Computed values

Compound	Symmetry	System	lab value	Method	Remark	Result
NbWSe<sub>4</sub>	P-6m2	-	-	DFT-PBEsol	-	computed band gap 0.00 eV
rocksalt GeC	Fm-3m	-3% (001) biaxial strain	-	DFT-PBEsol	-	lowest optical phonon at the zone centre (negative if imaginary) -254.3 cm⁻¹
GeSe	-	two-dimensional structure, uniaxial ε = +1.5% along the shortest lattice translation	-	HSE06@PBE	-	computed smallest direct gap 1.270 eV
Ag<sub>2</sub>CuSn	Pmn2<sub>1</sub>	under an applied pressure of 20 GPa	-	DFT (LDA)	-	density of states within about 0.2 eV of the Fermi level 0.221 states/eV per atom
GeBiSbTe₄	P2	biaxial ε∥ = -2.4%, (001) plane	-	DFT (LDA)	-	volume 31.1 Å³ per atom
RuRh<sub>2</sub>Co<sub>2</sub>	I4/mmm	-	-	DFT-PBE	-	computed band gap 0.00 eV
FePS3	-	sheet	-	DFT-PBEsol	doubtful	net moment 0.60 μB per atom
ordered In<sub>0.5</sub>Ga<sub>0.5</sub>Sb	P3m1	under uniaxial strain of -3.6% in the [11-20] direction	-	RPBE+D3	-	energy relative to the unstrained cell 8.681 meV/atom; uniaxial stress, positive in tension -2.435 GPa
TiW2NbO8	Pmmm	+1% uniaxial strain along [010]	-	DFT-PBE	-	computed band gap 0.00 eV
Ni<sub>6</sub>GaSi<sub>2</sub>	P-62m	-	-	PET-OMat-S (machine-learned potential)	-	energy of formation -0.44 eV per atom
ordered SbOCl<sub>0.5</sub>Br<sub>0.5</sub>	-	two-dimensional structure, uniaxial ΔL/L<sub>0</sub> = +4.8% along the in-plane direction orthogonal to a shortest lattice vector	-	DFT-PBEsol	-	lattice constant a 3.694 Å; lattice constant b 7.867 Å; mean distance to the nearest neighbour 2.382 Å; height between the outermost atoms 5.567 Å; shortest distance from O to its first shell of neighbours 2.125 Å; longest distance from O to its first shell of neighbours 2.507 Å
Cd<sub>2</sub>ZnSe<sub>3</sub>	I-4m2	-3% (001) biaxial strain	unstrained Cd2ZnSe3 (alloy, P63mc): band gap = 1.99 eV (295 K, photoluminescence)	GLLB-SC	-	computed smallest direct gap 1.366 eV
Ta3VSe10	Amm2	-	-	WC	doubtful: it includes the strain energy of another functional's geometry	energy of formation -0.28 eV per atom
NbMoS<sub>2</sub>Se<sub>2</sub>	P3m1	-	-	optB88-vdW	-	volume 20.5 Å³ per atom
MnZrO<sub>3</sub>	R-3	-	-	DFT-r2SCAN	doubtful	hole mass (harmonic mean over directions) 3.788 m_e
In2AlAs3	P3m1	-	-	SevenNet-l3i5 (machine-learned potential)	-	energy of formation -0.30 eV per atom